[HSE06+D3] trigonal Se2 Si1 (space group P-3m1, #164), -3% uniaxial deformation along [11-20]: strain averaged over the two transverse directions = 0.528 %
[HSE] tetragonal O5 Sc2 Sr2 (space group P4/mmm, #123), (100) plane strained biaxially by -1.5%: calculated minimum direct band gap = 3.558 eV, strain energy E_s = 2.191 meV/atom, direction-averaged in-plane stress σ_ip (positive for tension) = -1.813 GPa
[GGA-PBEsol] orthorhombic Cr2 Fe3 Sn3 (space group Pmmm, #47): D_calc = 8.793 g/cm^3, average nearest-neighbour interatomic distance = 2.660 Å, lattice constant a = 3.780 Å, b-axis lattice constant = 3.917 Å, cell parameter along the c axis = 8.005 Å, mean distance between the chromium site and the 12 closest atoms = 2.760 Å
[HSE06+D3] chrysene (C18H12), P = 1 GPa: electron effective mass m* = 1.09 m_0
[rev-vdW-DF2] Zr2HfS2Se4 (space group P3m1), -1.5% biaxial strain in the (0001) plane: R(589 nm) = 46.19 %, index of refraction n for 589 nm light = 3.040, extinction coefficient at 589 nm = 2.505, index of refraction n for 193 nm light = 1.664, extinction coefficient at 193 nm = 1.858
[GGA-PBEsol] Ta3Nb4Co6 (space group R-3m), +0.75% biaxial strain in the (0001) plane: volume per atom = 13.9 Å^3/atom
[PET-OMat-S (machine-learned potential)] tetragonal Fe4 V5 W1 (space group P4/mmm, #123): bulk modulus K = 201 GPa
[r²SCAN] tetragonal Ga2 In1 N4 Sc1 (space group P4/mmm, #123): electronic density of states near the Fermi level (within about 0.2 eV) = 0.064 states/eV per atom
[Hartree-Fock] monoclinic S1 Se3 Si1 Sn2 (space group Cc, #9) (remark: doubtful: it includes the strain energy of another functional's geometry): relative energy taking the Cm atomic ordering with 56% unlike-species pairs as zero = 18.17 meV/atom
[r²SCAN] monoclinic Li3 Mg1 Ru4 Zn4 (space group Cm, #8): lattice constant a = 4.982 Å, b-axis lattice constant = 8.639 Å, cell parameter along the c axis = 7.521 Å, D_calc = 7.294 g/cm^3, average nearest-neighbour interatomic distance = 2.490 Å, lattice angle β of the conventional cell = 90.42 °
[r²SCAN] monoclinic Hf1 N5 Sc5 (space group C2/m, #12), P = 9 GPa: longest Hf bond length in the first coordination shell = 2.219 Å, (V − V_0)/V_0 = -4.206 %
[LAK] rhombohedral CsPbF3: enthalpy of formation = -2.87 eV/atom
[r2SCAN0] chalcopyrite CuInTe2, -2.25% uniaxial deformation along [001]: calculated minimum direct band gap = 1.840 eV; vs expt.: unstrained CuInTe2 (I-42d): band gap 0.93 eV (polycrystal, 295 K, diffuse reflectance)
[mBEEF] tetragonal Co1 Cu1 Lu1 P2 (space group I-4m2, #119): electronic density of states near the Fermi level (within about 0.2 eV) = 0.279 states/eV per atom
[GGA-PBEsol] triclinic Mo2 W1 (space group P-1, #2), P = 5 GPa: calculated band gap = 0.00 eV
[AM05] tetragonal Ag2 Pt1 Y3 (space group P4/mmm, #123): electronic density of states near the Fermi level (within about 0.2 eV) = 0.760 states/eV per atom
[optB86b-vdW] rhombohedral Li2 Rh3 (space group R-3m, #166), at the lattice parameters of Rh3Ni2: calculated band gap = 0.00 eV
[GGA-PBEsol] trigonal Hf1 La1 O6 Sb1 (space group P312, #149): enthalpy of formation = -2.84 eV/atom
[HSE] cubic Hf1 K1 La1 O6 Ti1 (space group F-43m, #216): calculated band gap = 3.92 eV
[HSE] monoclinic Pt3 S8 V1 (space group C2/m, #12): maximum atom-resolved spin moment = 1.573 Bohr magnetons
[MACE-MPA-0 (machine-learned potential)] tetragonal As1 Sb1 Sc2 (space group P4/mmm, #123): Debye temperature (elastic) = 345.1 K
[PET-OMat-S (machine-learned potential)] monoclinic As4 Ca1 Cu4 Mg1 Sr2 (space group C2/m, #12): VRH shear modulus G = 35.88 GPa, modulus of elasticity (Hill average) = 90.27 GPa, Poisson's ratio (Hill) = 0.258, longitudinal sound velocity v_l (polycrystalline) = 4.540 km/s, polycrystalline transverse sound velocity = 2.593 km/s, Debye temperature (elastic) = 313.1 K
[PET-MAD-S 1.6 (machine-learned potential)] Rh4Zn3Sn (space group I4/mmm): bulk modulus K = 173 GPa
[GGA-PBEsol] hexagonal C1 Mn1 Nb1 (space group P-62m, #189), at the lattice parameters of HfMnC: electronic density of states near the Fermi level (within about 0.2 eV) = 0.674 states/eV per atom